As measured, HfS1.6Se0.4 (alloy, P-3m1) has a band gap of 1.73 eV (300 K, optical absorption edge). When Hf5S8Se2 (P3m1, #156) is calculated with MS-B86bl, the calculated widest gap near the Fermi level is 0.788 eV and the calculated gap between filled and empty levels is 0.788 eV. When Cr12Fe2Ru (I4/m, #87) is calculated with PBEsol+DMFT, the largest lasting moment of a d shell in the paramagnet is 0.959 μB, the largest instantaneous moment of a d shell is 2.010 μB and the mass enhancement of the quasiparticles is 1.563. When Si substituting for P (next to 4 Ga) in InGa2P2Sb (Imm2) (1 in 10) is calculated with DFT-LDA (remark: doubtful: it includes the strain energy of another functional's geometry), the substitution energy is 0.87 eV. When a neutral Cu-site vacancy in Ca4CuIr (C2/c, #15) (simulation box of 24 atoms) is calculated with DFT-LDA, the density of states within about 0.4 eV of the Fermi level is 0.572 states/eV per atom. When Al2SeSCl2 (Pm) is calculated with rev-vdW-DF2, the calculated band gap is 3.44 eV. We ran r2SCAN meta-GGA on a neutral Sb-site vacancy (next to 1 Al and 3 In) in AlIn3Sb4 (C2, #5) (relative to the pure elements, supercell of 48 atoms) (remark: doubtful) and found that its defect formation energy is 2.73 eV. We ran r2SCAN meta-GGA on neutral antisite Cu on the Mo sublattice (next to 12 Al) in Al9CuMo2 (P312, #149) (simulation box of 36 atoms) and found that its mean outward shift of the defect site's first shell of neighbours is 0.030 Å and its largest shift of a host atom is 0.075 Å. We ran HSE06 hybrid DFT on a (11-20)-oriented Cd2P2Ra surface (P-3m1, #164) (film thickness 4.4 Å) and found that its mean distance to the nearest neighbour is 2.689 Å, its distance between the film's outermost nuclei is 2.261 Å and its shortest distance between two atoms is 2.541 Å. We ran HSE06 hybrid DFT on the (110) surface of Mg2Zr2Ti (I4/mmm) (4.3 Å film) and found that its density of states within about 0.2 eV of the Fermi level is 0.851 states/eV per atom. When CuInSe3Sr (Cmcm, #63) is calculated with r2SCAN meta-GGA, the volume is 23.6 Å³ per atom. When a sheet of VPtS4 (C2/m) (2 layers) is calculated with rVV10, the density of states within about 0.2 eV of the Fermi level is 0.282 states/eV per atom, the spin polarisation near the Fermi level is 72.91 % and the largest spin moment on one atom is 1.000 μB. When La2SSe5Yb2 (Cm, #8) is calculated with DFT (PBEsol), the mean electron mass is 0.55 electron masses.